Mg2 Pb3 S3 Se2 [R$\bar{3}$m], +2% (10$\bar{1}$0) biaxial strain, out-of-plane dimension fixed by PBEsol => theoretical band gap 0.48 eV
Hf2 S3 Se3 Zr1 [P3m1] by r²SCAN+D3(BJ) => hole mass (harmonic mean over directions) 0.318 m_e
Cd1 La1 Mg2 P3 [P6$_3$/mmc], at the lattice parameters of Mg$_2$LaZnP$_3$ by PBEsol => lowest optical phonon at the zone centre (negative if imaginary) -50.20 cm⁻¹
Pb1 S2 Sr1 [P4/mmm] by PBEsol (remark: without LO-TO splitting) => highest zone-center phonon 214 cm-1
Sn1 Zn1 [Pm$\bar{3}$m] by PBEsol => volume 20.9 Å³/atom
Ca1 Mg1 Sn1 [P4/nmm] by HSE06 (remark: doubtful: the gap is so narrow that the bands may be crossed or inverted) => theoretical band gap 0.14 eV
weberite-type La3TaO7 [Cmcm], +1% uniaxial strain along [100], other dimensions held by PBEsol => energy relative to the unstrained cell 1.172 meV/atom, uniaxial stress, positive in tension 2.543 GPa
In1 Ir4 Y1 [F$\bar{4}$3m] by PET-OMat-S (machine-learned potential) => volume 17.7 Å³/atom
As1 Ga1 In1 N1 [R3m], (0001) in-plane biaxial strain of -2% by PBEsol => volume 18.4 Å³/atom
Al1 Sn1 Zn1 Zr1 [Pmmm] by PBEsol => density of states within about 0.2 eV of the Fermi level 0.455 states/eV per atom, mean Fermi velocity 5.913 10⁵ m/s, shear modulus (Hill average) 47.10 GPa, Young's modulus (Hill average) 121.9 GPa, Drude plasma energy (mean over directions) 6.023 eV, resistivity times mean free path, ρλ (mean over directions) 10.95 10⁻¹⁶ Ω m²
In1 Pd2 [R3m] by BEEF-vdW => resistivity times mean free path, ρλ (along c) 12.45 10⁻¹⁶ Ω m²
GeSi4C [Cm] by r²SCAN+SOC => volume 16.8 Å³/atom
Cs1 Ge1 I6 Sb1 [P312] by PBEsol => lowest optical phonon at the zone centre (negative if imaginary) 16.84 cm⁻¹
Ag1 In5 S8 [P$\bar{4}$2m] by PBEsol (remark: doubtful) => mean electronic relative permittivity 6.978, mean lattice thermal conductivity at 300 K 2.769 W/(m K), lattice thermal conductivity across the c axis at 300 K 3.429 W/(m K), lattice thermal conductivity along the c axis at 300 K 1.451 W/(m K), mean lattice thermal conductivity at 300 K with a single isotope of each element 2.778 W/(m K), long-wavelength refractive index (mean over directions) 2.642 [experiment: Ag1 In5 S8 (alloy, Fd-3m): thermal conductivity 2.6 W/(m K) (300 K, absolute steady-state method)]
Ge2 S3 [R$\bar{3}$] by HSE06 => theoretical band gap 0.84 eV
zinc-blende ZnSe [F-43m], +4.5% uniaxial strain along [110], other dimensions held by PBEsol+SOC => theoretical smallest direct gap 0.801 eV [experiment: unstrained ZnSe (F-43m): band gap 2.6 eV (300 K)]